Simulation summary

Calculations on Ti2MoN3 (P-3m1) with PET-MAD-S 1.6 (machine-learned potential) yield a mean atomic volume of 9.6 Å3/atom. With PBE+D3(BJ), we obtain for Re4Se5Te3 (P3m1) a mean atomic volume of 20.9 Å3/atom. Calculations on ScGaN2 (C2/m) with LDA yield a calculated minimum direct band gap of 1.359 eV. Calculations on BaTiCO (P3m1) with PBEsol yield a crystal density of 4.838 g/cm^3, an avg. NN distance rNN of 2.072 angstrom, a lattice constant a of 3.655 angstrom, a unit-cell parameter c of 6.325 angstrom and a mean distance d_avg of the 4 nearest atoms from the Ti site of 2.078 angstrom. With PBE, we obtain for ordered Cd0.25Zn0.75Se0.125S0.625Te0.25 (Cmm2) (remark: doubtful) an orientationally averaged effective hole mass (harmonic average) of 0.262 m₀. Calculations on ordered Cs0.5K0.5AsF6 (P-1) with PBEsol yield a heat of formation of -2.47 eV atom⁻¹. With LDA, we obtain for F2K4Se2Sr (P4/mmm) (+1.2% uniaxial strain along [001]) a strain energy per atom of 0.091 meV/atom and a σ (uniaxial, tension positive) of 0.064 GPa. With PW91, we obtain for metallic silver (Im-3m) a mean atomic volume of 18.1 Å3/atom. Experimentally, Ag (Fm-3m) has a volume of 16.87 Å³/atom (diffraction).